Compound & Symmetry & Case & Functional & Remark & Result & experiment \\
\hline
Co10FeCu & Cm & - & PET-OMat-S (machine-learned potential) & - & bulk modulus 124 GPa & - \\
VAg3 & P63/mmc, No. 194 & - & SevenNet-0 (machine-learned potential) & - & formation energy 0.29 eV/atom & - \\
VAu2 & Cmcm & -4.5% uniaxial strain along [100] & BEEF-vdW & - & density of states within about 0.4 eV of the Fermi level 0.856 states/eV per atom; largest spin moment on one atom 1.896 μB & - \\
Rb2CsYF6 & Fm-3m, No. 225 & - & r2SCAN meta-GGA & - & reflectance at 589 nm 3.177 %; refractive index at 589 nm 1.434; extinction coefficient at 589 nm 0.000; refractive index at 193 nm 1.579; extinction coefficient at 193 nm 0.022 & - \\
ordered AuCd0.5Zn0.5 & P4/mmm, No. 123 & Cmmm symmetry prior to relaxation & RPA@r2SCAN & - & energy relative to the P4/mmm structure 35.80 meV/atom & - \\
Ti2Te3 & R-3, No. 148 & (10-10) biaxial strain, ε = +3% & LDA (VWN) & - & density of states within about 0.2 eV of the Fermi level 0.852 states/eV per atom & - \\
MgGaAlSe3Te & P1, No. 1 & - & r2SCAN meta-GGA & - & calculated smallest direct gap 2.596 eV & - \\
CaAl2S4 & I422 & -0.8% uniaxial strain along [100] & TASK & - & calculated smallest direct gap 4.945 eV & unstrained CaAl2S4 (Fddd): band gap = 4.83 eV (single crystal, 13 K, optical absorption) \\
WMn2AlB4 & Pmmm, No. 47 & - & r2SCAN meta-GGA & - & magnetic moment 0.45 μB/atom & - \\
Ag2MnSiS4 & I-42m, No. 121 & ↑↑↓ spin order & vdW-DF2 & - & magnetic moment 0.21 μB/atom & - \\
Ac2OH4 & R-3m & - & r2SCAN meta-GGA & - & calculated smallest direct gap 3.589 eV & - \\
HfSn3S7Se & R3m, No. 160 & - & r2SCAN meta-GGA & - & lattice constant a 7.457 Å; lattice constant c 17.97 Å; density 4.824 g/cm³; mean distance to the nearest neighbour 2.579 Å & - \\
cesium hexafluoroosmate(V) (CsOsF6) & R-3m, No. 166 & - & PBE0 & - & magnetic moment 0.38 μB/atom & - \\
InGa6P3As4 & R3m & +1% biaxial strain in the (0001) plane & r2SCAN meta-GGA & - & hole mass (harmonic mean over directions) 0.173 m_e; energy relative to the unstrained cell 2.294 meV/atom; mean in-plane stress, positive in tension 1.698 GPa & - \\
CsMgIrCl6 & P312, No. 149 & - & DD-r2SCANH & - & calculated smallest direct gap 5.707 eV; median energy of the optical transitions 12.85 eV & - \\
ordered Mg0.5Zn1.5PbTe3 & P3m1, No. 156 & - & r2SCAN+D3(BJ) & - & hole mass (harmonic mean over directions) 0.488 m_e & - \\
cobalt metaphosphate (CoP2O6) & P-31m, No. 162 & - & r2SCAN meta-GGA & not the ground state & magnetic moment 0.33 μB/atom & - \\
Ta2Mo5 & C2/m & - & DFT (PBEsol) & - & volume 15.9 Å³/atom & - \\
Mn6NiBi2 & P-62m, No. 189 & - & PBEsol+SOC & not the ground state & density of states within about 0.2 eV of the Fermi level 0.956 states/eV per atom; largest spin moment on one atom 3.351 μB; largest orbital moment on one atom, in size 0.046 μB & - \\
MgAg2SnSe4 & I-4, No. 82 & - & r2SCAN meta-GGA & - & lattice constant a 6.106 Å; lattice constant c 11.76 Å; density 5.109 g/cm³; mean distance to the nearest neighbour 2.584 Å & - \\
Ag2ZnSnS4 & I-42m & at 1.5 GPa & HSE06 hybrid DFT & - & calculated band gap 1.48 eV & - \\
MnIr4Ge6 & I-42m & - & HSE06 hybrid DFT & not the ground state & calculated band gap 0.00 eV & - \\
CuAgGa2S3Te & Cm, No. 8 & - & MACE-MPA-0+D3(BJ) (machine-learned potential) & - & lowest optical phonon at the zone centre (negative if imaginary) 49.79 cm⁻¹ & - \\
ScAg3As2O8 & C2/m, No. 12 & (100) biaxial strain, ε = +0.8% & DFT (PBEsol) & - & energy relative to the unstrained cell 0.473 meV/atom; mean in-plane stress, positive in tension 0.936 GPa & - \\